Computed values

Within r²SCAN, tetragonal MoTa2Ti in P4/mmm is found to have a density of states within about 0.2 eV of the Fermi level of 1.277 states/eV per atom, a mean Fermi velocity of 3.995 10⁵ m/s, a Drude plasma energy (mean over directions) of 6.254 eV, a Drude plasma energy (in the basal plane) of 6.782 eV, a Drude plasma energy (along c) of 5.035 eV and a resistivity times mean free path, ρλ (mean over directions) of 6.163 10⁻¹⁶ Ω m².
trigonal Pt2Se6Ti in P-3m1 (at 2 gigapascals) was studied in HISS, where its density of states within about 0.2 eV of the Fermi level equals 0.102 states/eV per atom.
tetragonal Co2FeNNi in P4/mmm was studied in r2SCAN+rVV10, where its density of states within about 0.2 eV of the Fermi level equals 0.628 states/eV per atom, its spin polarisation near the Fermi level equals -66.36 % and its largest spin moment on one atom equals 2.755 μB.
CrFe4 in I4/mmm was studied in GGA-PBEsol, where its density of states within about 0.2 eV of the Fermi level equals 0.892 states/eV per atom, its spin polarisation near the Fermi level equals 26.14 %, its shear modulus (Hill average) equals 103.1 GPa, its Young's modulus (Hill average) equals 268.0 GPa, its elastic constant C11 equals 309.4 GPa and its elastic constant C12 equals 178.1 GPa.
Within WC, face-centered cubic gold (+3% strain applied along the [110] axis) is found to have a density of states within about 0.2 eV of the Fermi level of 0.277 states/eV per atom, a mean Fermi velocity of 13.75 10⁵ m/s, a Drude plasma energy (mean over directions) of 9.020 eV, a resistivity times mean free path, ρλ (mean over directions) of 8.437 10⁻¹⁶ Ω m² and a uniaxial stress, positive in tension of 3.033 GPa. In the lab, unstrained Au (Fm-3m) shows a plasma energy of 9.03 eV (Drude fit by eye to infrared optical constants).
Ti3Al in Pm-3m (on the lattice of Ti3In) was studied in r2SCAN-L, where its density of states within about 0.2 eV of the Fermi level equals 1.158 states/eV per atom.
tetragonal Ag2MgSr3 in P4/mmm was studied in HISS, where its density of states within about 0.2 eV of the Fermi level equals 0.771 states/eV per atom.
Y3RuNi2 in P4/mmm was studied in HSE, where its density of states within about 0.2 eV of the Fermi level equals 0.469 states/eV per atom.
cubic LiNi7 in Fm-3m was studied in PBEsol+SOC, where its density of states within about 0.2 eV of the Fermi level equals 1.123 states/eV per atom, its largest spin moment on one atom equals 0.553 μB and its largest orbital moment on one atom, in size equals 0.043 μB.
Within r2SCAN-L, TiW2RuN4 in P-3m1 is found to have a density of states within about 0.2 eV of the Fermi level of 0.658 states/eV per atom.
Within LDA, hexagonal Rh3Sn2Sr in P6mm (at the lattice parameters of CaRh3Sn2) is found to have a density of states within about 0.2 eV of the Fermi level of 0.531 states/eV per atom.
tetragonal GaMgPd4Zn2 in P4/mmm was studied in optPBE-vdW, where its density of states within about 0.2 eV of the Fermi level equals 0.297 states/eV per atom.
rhombohedral Ga2Na2S3Se in R3m (at the lattice parameters of In2Ga2S3Se) was studied in vdW-DF3-opt2, where its density of states within about 0.2 eV of the Fermi level equals 0.681 states/eV per atom.
tetragonal NiRu3Si2 in P-4m2 was studied in r²SCAN, where its density of states within about 0.2 eV of the Fermi level equals 0.974 states/eV per atom, its Drude plasma energy (mean over directions) equals 5.705 eV, its Drude plasma energy (in the basal plane) equals 5.865 eV, its Drude plasma energy (along c) equals 5.372 eV, its resistivity times mean free path, ρλ (mean over directions) equals 7.058 10⁻¹⁶ Ω m² and its resistivity times mean free path, ρλ (in the basal plane) equals 7.055 10⁻¹⁶ Ω m².
BaMoRuAs2 in I-4m2 was studied in mBEEF, where its density of states within about 0.2 eV of the Fermi level equals 0.831 states/eV per atom.
ZrTa2W in P4/mmm was studied in HSE, where its density of states within about 0.2 eV of the Fermi level equals 1.048 states/eV per atom and its mean Fermi velocity equals 4.638 10⁵ m/s.